DFT results

DFT-HSE06 gives rhombohedral TeO<sub>3</sub> [R-3c] (spin polarisation off) a calculated band gap of 3.01 eV. When TeO3 (R-3c) is measured, the optical gap is 3.1 eV (at an unstated temperature, by diffuse reflectance).

DFT-HSE06 predicts that tetragonal GaTiTaO<sub>6</sub> [P4<sub>2</sub>nm] has a calculated least direct gap of 3.51 eV.

r2SCAN+rVV10 gives cubic Y<sub>3</sub>GaN [Pm-3m] a volume of 21.1 Å³ per atom.

r2SCAN+rVV10 gives the V<sub>Se</sub><sup>0</sup> defect in rhombohedral Cs<sub>4</sub>SrSn<sub>3</sub>Se<sub>9</sub> [R3] (Se-rich) a defect formation energy of 1.38 eV.

r2SCAN+rVV10 predicts that the trigonal Tl<sub>4</sub>P<sub>2</sub>O<sub>7</sub>(0001) surface [P-3m1] has a semilocal electron affinity of 2.59 eV and a semilocal ionisation energy of 5.67 eV.

r2SCAN+rVV10 gives the (103) surface of LaAgSb2 [P4/nmm] a surface energy of 0.96 J/m².

DFT-HSE06 predicts that tetragonal Ga<sub>2</sub>GeS [I-42d] has a calculated band gap of 1.57 eV.

DFT-HSE06 predicts that La3ScO6 [Ia-3] has a calculated least direct gap of 4.21 eV, a density of 5.60 g/cm³ and an energy above competing phases of 108 meV/atom.